| formula | symmetry | system | theory | remark | result | observed |
|---|---|---|---|---|---|---|
| 1T-Nb2CS2 | - | +2.25% shear strain between [1-100] and [0001] | mBEEF | - | density of states within about 0.2 eV of the Fermi level 0.293 states/eV per atom | - |
| PtCu3Al | Imm2 | +2.25% shear strain between [001] and [100] | r2SCAN | - | mean distance to the nearest neighbour 2.518 Å; shortest distance from Al to its first shell of neighbours 2.557 Å; longest distance from Al to its first shell of neighbours 2.875 Å | - |
| Ag2SnS2Te | Cmc21 | +0.5% uniaxial strain along [100] | MACE-MPA-0 (machine-learned potential) | - | energy relative to the unstrained cell 0.069 meV/atom; uniaxial stress, positive in tension 0.169 GPa | - |
| CsVBr6 | F-43m | - | optPBE-vdW | - | volume 37.1 Å³ per atom | - |
| Sr4Li3AgTe4F4 | I-42m | -3% uniaxial strain along [110], other dimensions held | CAM-B3LYP | - | calculated band gap 6.09 eV | - |
| ordered Ge0.5Si3.5C | Cm | on the lattice of SnSi7C2 | LDA | - | calculated band gap 0.00 eV | - |
| NbMoCo | Cm | at 2.5 GPa | r²SCAN+rVV10 | - | density of states within about 0.4 eV of the Fermi level 0.959 states/eV per atom | - |
| MnFe3Pb4 | R3 | - | TM | - | density of states within about 0.2 eV of the Fermi level 0.738 states/eV per atom; spin polarisation near the Fermi level -42.25 %; largest spin moment on one atom 3.484 μB | - |
| spinel CdAl2O4 | Fd-3m | at 4 GPa | r2SCAN | - | calculated band gap 3.51 eV | - |
| CuAu-ordered CuInS2 | - | +0.5% uniaxial strain along [110] | PBEsol | - | energy relative to the unstrained cell 0.055 meV/atom; uniaxial stress, positive in tension 0.206 GPa | - |
| Lu4Co2NiZn | R-3m | on the lattice of Sc4Co2NiZn | r2SCAN | - | bulk modulus 159 GPa | - |
| CsCuO | I4/mmm | - | CAM-B3LYP | - | calculated band gap 5.48 eV | - |
| ZnTe | F-43m | - | PBEsol+D3 | - | volume 27.0 Å³ per atom | volume 28.22 Å³/atom (diffraction) |
| La2Au6Al | P-3m1 | - | r2SCAN | - | shear modulus (Hill average) 23.31 GPa; Young's modulus (Hill average) 64.80 GPa; elastic constant C11 122.0 GPa; elastic constant C12 71.56 GPa; elastic constant C13 93.29 GPa; elastic constant C33 136.5 GPa | - |
| PbSnMgTe3 | C2/m | C2 order with 57% unlike pairs | rVV10 | doubtful: it includes the strain energy of another functional's geometry | energy relative to the Imm2 order -6.861 meV/atom | - |
| Co3Zn2Ge | P-3m1 | - | PET-OMat-S (machine-learned potential) | - | lowest optical phonon at the zone centre (negative if imaginary) 141.0 cm⁻¹ | - |
| wurtzite InSb | - | +1.12% shear strain between [11-20] and [0001] | PET-MAD-S 1.6 (machine-learned potential) | - | energy relative to the unstrained cell 0.242 meV/atom; shear stress 0.189 GPa | - |
| Tl3SeO4F | I4/mcm | +2.4% uniaxial strain along [001] | r2SCAN | - | lattice constant a 7.477 Å; lattice constant c 12.12 Å; density 7.601 g/cm³; mean distance to the nearest neighbour 2.163 Å; shortest distance from O to its first shell of neighbours 1.662 Å; longest distance from O to its first shell of neighbours 1.662 Å | - |
| Li2BeSn | F-43m | - | r2SCAN | - | volume 14.9 Å³ per atom | - |
| Ti3WCo2Ge3 | Amm2 | - | HSE06 | - | calculated band gap 0.00 eV | - |
| Cu4CoSi2S7 | C2 | - | MACE-MPA-0 (machine-learned potential) | not the ground state | volume 17.8 Å³ per atom | - |
| TiMnCoSn | F-43m | - | PET-OMat-S (machine-learned potential) | - | volume 14.0 Å³ per atom | - |
| Mo2GaC | P-6m2 | +1.5% shear strain between [1-100] and [11-20] | r2SCAN | - | mean distance to the nearest neighbour 2.314 Å; shortest distance from Mo to its first shell of neighbours 2.169 Å; longest distance from Mo to its first shell of neighbours 2.173 Å | - |
| Ni13Co2 | C2/m | on the lattice of Fe13Co2 | PBEsol | - | density of states within about 0.4 eV of the Fermi level 1.821 states/eV per atom; spin polarisation near the Fermi level -63.03 %; largest spin moment on one atom 1.928 μB | - |
| O | P42/mnm | at 3 GPa | HSE06+D3 | - | net magnetic moment 1.00 μB per atom | - |
| Ga2Al2P3Sb | Cm | - | GFN1-xTB (tight binding) | without LO-TO splitting | highest zone-center phonon frequency 402 cm⁻¹ | - |
| La2Pd2Cu | C2/m | on the lattice of La2Au2Cu | r2SCAN | - | mean distance to the nearest neighbour 2.812 Å; mean distance from the Pd site to its first shell of neighbours 3.121 Å | - |
| KLiCdSe2 | C2/m | - | r²SCAN+rVV10 | - | mean electron effective mass 0.23 electron masses | - |
| KBaAs | P-62m | - | PBEsol | - | elastic constant C13 15.45 GPa; elastic constant C33 53.13 GPa; elastic constant C44 15.25 GPa; Poisson's ratio (Hill average) 0.277; longitudinal speed of sound in a polycrystal 3.361 km/s; transverse speed of sound in a polycrystal 1.866 km/s | - |
| Se | P3121 | - | LDA | without LO-TO splitting | highest zone-center phonon frequency 199 cm⁻¹ | highest zone-centre phonon 237 cm⁻¹ (trigonal selenium, single crystal, A1, Raman) |
| TaIrCo4 | F-43m | - | MACE-MPA-0 (machine-learned potential) | - | longitudinal speed of sound in a polycrystal 5.290 km/s; transverse speed of sound in a polycrystal 2.749 km/s; elastic Debye temperature 395.2 K | - |
| Ag2Zn5Al | Pbam | +2% biaxial strain in the (010) plane | SevenNet-l3i5 (machine-learned potential) | - | energy relative to the unstrained cell 1.760 meV/atom; mean in-plane stress, positive in tension 0.990 GPa | - |